Simulation summary

When O3 Pb1 Sn1 (Fd-3m) is measured, the volume is 15.39 Å³/atom (diffraction).
Q: What does DFT-PBEsol give for O3 Pb1 Sn1 in Amm2, orthorhombic?
A: The volume is 13.8 Å³ per atom.

Q: What does DFT (LDA) give for Cr3 O8 Sn1 in C2/m, monoclinic ((001)-plane biaxial strain: +1.5%)?
A: The lattice parameter along the a axis is 8.944 Å, the cell parameter along the b axis is 6.012 Å, the unit-cell edge length c is 4.397 Å, the calculated density is 5.657 g/cm3, the mean NN distance is 1.887 Å and the shortest Cr–neighbor distance in the first coordination shell is 1.860 Å.

Task: estimate the rev-vdW-DF2 result for Mo2SeTe3 in P3m1 (-0.75% biaxial strain in the (0001) plane).
Answer: volume 23.8 Å³ per atom

Q: What does rVV10 give for Ge3 Se3 Sn1 Te1 in Pm, monoclinic?
A: The volume is 27.3 Å³ per atom.